{"formula": "orthorhombic Cs2SrClI3", "sg": "Immm, #71", "xc": "LDA", "calculated direct gap E_g,dir [eV]": 3.588}
{"formula": "monoclinic aluminum indium bromide AlIn3Br12", "sg": "C2, #5", "case": "+0.8% equibiaxial strain in (100)", "xc": "HSE06+D3", "calculated direct gap E_g,dir [eV]": 3.981, "strain energy per atom [meV per atom]": 0.540, "mean biaxial stress (tension positive) [GPa]": 0.416}
{"formula": "CsCl-type SrTe", "sg": "Pm-3m", "measured": "SrTe (Fm-3m): smallest direct gap = 3.6 eV (optical spectroscopy)", "xc": "M06-SX", "calculated direct gap E_g,dir [eV]": 1.077, "directionally averaged hole effective mass (harmonic mean) [mₑ]": 0.279, "median of the energy distribution of optical transitions [eV]": 5.486}
{"formula": "trigonal aluminum gallium nitride AlGaN2", "sg": "P3m1, #156", "case": "+2.4% uniaxial strain parallel to [11-20]", "xc": "HSE", "calculated direct gap E_g,dir [eV]": 3.635, "directionally averaged hole effective mass (harmonic mean) [mₑ]": 0.645}
{"formula": "tetragonal BeCu2GeS4", "sg": "I-4, #82", "xc": "HSE12s", "calculated direct gap E_g,dir [eV]": 2.749, "median of the energy distribution of optical transitions [eV]": 7.098}
{"formula": "orthorhombic strontium indium sulfide Sr2In2S5", "sg": "Ima2, #46", "xc": "HSE", "calculated direct gap E_g,dir [eV]": 1.381}
{"formula": "tetragonal lithium bismuth selenide Li3BiSe4", "sg": "I-42m, #121", "xc": "HSE", "calculated direct gap E_g,dir [eV]": 1.508}
{"formula": "orthorhombic germanium(II) selenide", "case": "-0.75% uniaxial strain parallel to [010]", "measured": "unstrained GeSe (Pnma): smallest direct gap = 1.15 eV (single crystal, room-temperature absorption)", "xc": "DD-RSH-CAM", "calculated direct gap E_g,dir [eV]": 1.253}
{"formula": "triclinic C10H2F4O2S", "sg": "P-1, #2", "case": "under 2 GPa pressure", "xc": "HSE06+D3(BJ)", "calculated direct gap E_g,dir [eV]": 4.397}
{"formula": "monoclinic C14H8Se2", "sg": "P21/c, #14", "case": "+2% biaxial strain in (100), no Poisson relaxation", "xc": "B3PW91", "calculated direct gap E_g,dir [eV]": 3.619}
{"formula": "rhombohedral Hg2Mg3S4Se", "sg": "R3m, #160", "case": "lattice parameters set to Pb2Mg3S4Se values", "xc": "WC", "calculated direct gap E_g,dir [eV]": 0.317}
{"formula": "Ti4Te3SeH4I4", "sg": "R3m", "xc": "HSE", "calculated direct gap E_g,dir [eV]": 1.971}
{"formula": "orthorhombic Cu2GeSSe2", "sg": "Cmc21, #36", "xc": "sX-LDA", "calculated direct gap E_g,dir [eV]": 1.082, "median of the energy distribution of optical transitions [eV]": 4.259}
{"formula": "cubic krypton", "sg": "Fm-3m, #225", "case": "+3% biaxial strain in (111), no Poisson relaxation", "measured": "unstrained Kr (solid, Fm-3m): band gap = 11.6 eV (single crystal)", "xc": "DD-RSH-CAM", "calculated direct gap E_g,dir [eV]": 12.63}
{"formula": "monoclinic InNbP2O8", "sg": "C2/m, #12", "case": "under 9 GPa pressure", "xc": "HSE", "calculated direct gap E_g,dir [eV]": 1.614, "median of the energy distribution of optical transitions [eV]": 7.053}
{"formula": "CdBr3", "sg": "C2", "xc": "GGA-PBEsol", "calculated direct gap E_g,dir [eV]": 2.355}